Computed values

We ran HISS on triclinic tungsten sulfide tetrachloride (WSCl4) (No. 2) (at 1 GPa) and found that its calculated band gap is 3.12 eV.
We ran TM on monoclinic Cs2AcLaSe4 (No. 10) (remark: doubtful) and found that its mean electron effective mass is 0.52 m_e.
When cubic CoMn (No. 221) is calculated with r²SCAN+SOC, the density of states within about 0.2 eV of the Fermi level is 0.767 states/eV per atom, the largest spin moment on one atom is 3.099 μB and the largest orbital moment on one atom, in size is 0.022 μB.
We ran GGA-PBEsol on hexagonal Ni2AgSn (No. 194) and found that its phonon-limited resistivity at 300 K is 9.1 μΩ cm.
When rhombohedral MnZnSn2O6 (No. 146) is calculated with r²SCAN, the volume is 11.7 Å³/atom.
We ran GGA-PBEsol on monoclinic Ca5AsP7 (No. 8) and found that its volume is 22.1 Å³/atom.
We ran HSE on tetragonal ordered Hg0.2Zn0.8Te (No. 119) (at 2 GPa) and found that its lattice constant a is 4.339 Å, its lattice constant c is 30.84 Å, its density is 6.292 g/cm³, its mean distance to the nearest neighbour is 2.647 Å, its shortest distance from Hg to its first shell of neighbours is 2.779 Å and its longest distance from Hg to its first shell of neighbours is 2.779 Å.
We ran GGA-PBEsol on trigonal Sn4Ge7C (No. 156) and found that its volume is 24.6 Å³/atom.
We ran SevenNet-0 (machine-learned potential) on MnHgS2 (P3m1) and found that its volume is 24.6 Å³/atom.
When tetragonal LaIn2HgSi (No. 107) is calculated with HSE, the formation energy is -0.30 eV/atom.
When Ta3NbRh4In2 (Amm2) is calculated with GGA-PBEsol, the volume is 16.6 Å³/atom.
When CaMnF6 (R-3) is calculated with optB86b-vdW+U, the largest spin moment on one atom is 2.908 μB.
When BaPdNiSi (R3m) is calculated with MACE-MPA-0 (machine-learned potential) (remark: without LO-TO splitting), the highest zone-center phonon frequency is 299 cm-1.
We ran GGA-PBEsol on rhombohedral CaAl2B2O7 (No. 155) and found that its elastic constant C33 is 168.2 GPa, its elastic constant C44 is 15.44 GPa, its Poisson's ratio (Hill average) is 0.350, its longitudinal speed of sound in a polycrystal is 7.882 km/s, its transverse speed of sound in a polycrystal is 3.787 km/s and its elastic Debye temperature is 537.2 K.
We ran GGA-PBEsol on tetragonal Co4Al3Si (No. 123) and found that its calculated band gap is 0.00 eV.
We ran GGA-PBEsol on monoclinic MgZn4Se3Te2 (No. 8) (+1% biaxial strain in the (001) plane) and found that its lowest optical phonon at the zone centre (negative if imaginary) is 47.53 cm⁻¹.
When Fe2Co3Ni (C2/m) is calculated with PET-OMat-S (machine-learned potential), the lowest optical phonon at the zone centre (negative if imaginary) is 135.2 cm⁻¹.
We ran GGA-PBEsol on tetragonal ordered Mg0.5Zn0.5Ag (No. 123) (remark: doubtful) and found that its mean Fermi velocity is 12.97 10⁵ m/s.
We ran r²SCAN on ZrMo2O8 (Pmn21) (-2% uniaxial strain along [001]) and found that its energy relative to the unstrained cell is 2.167 meV/atom and its uniaxial stress, positive in tension is -1.845 GPa.
When hexagonal CsNaSe (No. 187) is calculated with GGA-PBEsol, the elastic constant C13 is 6.52 GPa, the elastic constant C33 is 26.48 GPa, the elastic constant C44 is 7.06 GPa, the Poisson's ratio (Hill average) is 0.284, the longitudinal speed of sound in a polycrystal is 2.844 km/s and the transverse speed of sound in a polycrystal is 1.561 km/s.
We ran TM on TlPSSe2 (Immm) and found that its volume is 25.7 Å³/atom.
When trigonal AlGeO3 (No. 162) (at 10 GPa) is calculated with r²SCAN, the lowest optical phonon at the zone centre (negative if imaginary) is 201.2 cm⁻¹, the mean lattice thermal conductivity at 300 K is 58.87 W/(m K), the lattice thermal conductivity across the c axis at 300 K is 68.92 W/(m K), the lattice thermal conductivity along the c axis at 300 K is 38.78 W/(m K) and the mean lattice thermal conductivity at 300 K with a single isotope of each element is 61.45 W/(m K).
We ran MACE-MPA-0 (machine-learned potential) on orthorhombic Ti3V2WRh3Ga3 (No. 44) and found that its bulk modulus is 200 GPa.
We ran MACE-MPA-0 (machine-learned potential) on monoclinic Nb5Ga (No. 10) (-1.5% uniaxial strain along [100]) and found that its energy relative to the unstrained cell is 1.435 meV/atom and its uniaxial stress, positive in tension is -1.714 GPa.
We ran HSE on Ba3Ca2Bi2O2 (P-4m2) (on the lattice of Sr3Ca2Bi2O2) and found that its calculated smallest direct gap is 0.826 eV.
When trigonal RbAlGeBr6 (No. 149) is calculated with PET-OMat-S (machine-learned potential), the elastic constant C44 is 5.04 GPa, the Poisson's ratio (Hill average) is 0.329, the longitudinal speed of sound in a polycrystal is 2.479 km/s, the transverse speed of sound in a polycrystal is 1.253 km/s and the elastic Debye temperature is 126.1 K.
When hexagonal calcium zinc oxysulfide (CaZnOS) (No. 186) is calculated with DD-PBE0+SOC, the calculated smallest direct gap is 4.458 eV. When it is measured, the band gap is 4.27 eV (powder, diffuse reflectance).
When orthorhombic Ca2ZrO4 (No. 55) is calculated with r²SCAN, the calculated band gap is 4.37 eV.
When rhombohedral ordered CaMg0.5Zn1.5 (No. 166) is calculated with GGA-PBEsol, the resistivity times mean free path, ρλ (along c) is 10.85 10⁻¹⁶ Ω m².
When tetragonal AcAgOSe (No. 129) (+1% biaxial strain in the (110) plane) is calculated with WC, the calculated smallest direct gap is 0.827 eV.
When palladium (Pd) (+1.5% biaxial strain in the (111) plane) is calculated with HISS, the calculated band gap is 0.00 eV. In the lab, unstrained Pd (Fm-3m) shows a band gap of 0 eV (a metal, no gap).
When orthorhombic Y2SSe2 (No. 71) is calculated with PET-MAD-S 1.6+D3(BJ) (machine-learned potential), the shear modulus (Hill average) is 29.12 GPa, the Young's modulus (Hill average) is 72.50 GPa, the Poisson's ratio (Hill average) is 0.245, the longitudinal speed of sound in a polycrystal is 4.391 km/s, the transverse speed of sound in a polycrystal is 2.553 km/s and the elastic Debye temperature is 279.9 K.